Calculated properties

Q: What does PBE+D3(BJ) give for GaAl2P3 in P3m1?
A: The volume is 20.4 Å3/atom.

Task: estimate the r2SCAN+D3(BJ) result for TiSSe in R3m.
Answer: calculated density 4.240 g/cm³, mean NN distance 2.476 Å, cell length a 3.404 Å, lattice parameter c 18.61 Å and mean distance between the titanium site and the 6 closest atoms 2.502 Å

Q: What does PET-OMat-S+D3(BJ) (machine-learned potential) give for HgCdSTe in P3m1 ((0001)-plane biaxial strain: +1.6%)?
A: The elastic strain energy is 3.181 meV atom⁻¹ and the avg. in-plane stress (+ = tension) is 1.046 GPa.

Task: estimate the PBEsol result for MoRe2O9 in Cmmm (pressurized to 9 GPa) (remark: doubtful).
Answer: average DOS within approximately ±0.4 eV of the Fermi level 0.286 states/eV per atom

Measurements on Ga2La (P6/mmm) find a volume of 23.79 Å³/atom (diffraction).
Q: What does AM05 give for Ga2La in P6/mmm?
A: The volume is 23.1 Å3/atom.

Measurements on Co (P63/mmc) find a volume of 11.07 Å³/atom (diffraction).
Task: estimate the PET-OMat-S (machine-learned potential) result for hcp Co in P6_3/mmc.
Answer: volume 10.8 Å3/atom

Task: estimate the PBE+D3(BJ) result for CH in P-3m1 (remark: without LO-TO splitting).
Answer: highest phonon wavenumber at q = 0 (without LO–TO splitting) 2913 cm⁻¹

Q: What does PBEsol give for NiPdSi2 in P2_1/m ((001)-plane biaxial strain: +1.5%)?
A: The largest Pd–ligand distance in the first coordination shell is 2.821 Å and the εzz (z normal to the (001) plane) is -1.576 %.